Computed values

- chromium heminitride (Cr₂N) in P3̄m1: DFT-PBEsol maximum on-site magnetic moment 0.96 Bohr magnetons, J_s 0.00 T, magnitude of the spin polarization at the Fermi level 0.0 %, energetic preference for ferromagnetism over the lowest-lying alternative ordering -8 meV per magnetic atom
- CsCaBr₂Cl in Cmcm: DFT-PBE volume per atom 36 Å3/atom
- KPt₂As₂ in P2₁/m: DFT-r2SCAN total magnetic moment per atom 0.0 Bohr magnetons per atom
- InCl in R3: r²SCAN+rVV10 ΔE_f -1.0 eV atom⁻¹; vs measured: InCl (II): formation enthalpy -44.5 kcal/mol (298 K)
- Mg₂Ti₂C in P3̄m1, without spin polarization: DFT-r2SCAN ΔE_f -0.5 eV atom⁻¹
- EuGa2 in P63/mmc: DFT-r2SCAN modulus of rigidity (G) 40 GPa, E 97 GPa
- NaAlSBr₂ in Ima2: DFT-r2SCAN ρ 2.87 g/cm^3, cohesive energy (E_coh) 3.49 eV atom⁻¹
- Gd₂Pd₂O₅ in P4₂/m: DFT-r2SCAN ρ 8.74 g/cm^3, E_compound − E_competing phases -26 meV atom⁻¹, cohesive energy (E_coh) 5.75 eV atom⁻¹
- Ir₆PtB₃ in R3m: DFT-PBEsol total magnetic moment per atom 0.0 Bohr magnetons per atom
- ScPtSn in Pnma: DFT-r2SCAN volume per atom 20 Å3/atom; vs measured: ScPtSn (P-62c): volume 19.13 Å³/atom (diffraction)
- BaNi₁₂B₆ in R3̄m: DFT-PBE volume per atom 11 Å3/atom; vs measured: volume 10.65 Å³/atom (diffraction)
- MnSbO₂Cl in P2₁/c: DFT-r2SCAN maximum on-site magnetic moment 4.04 Bohr magnetons, J_s 0.00 T, energetic preference for ferromagnetism over the lowest-lying alternative ordering -19 meV per magnetic atom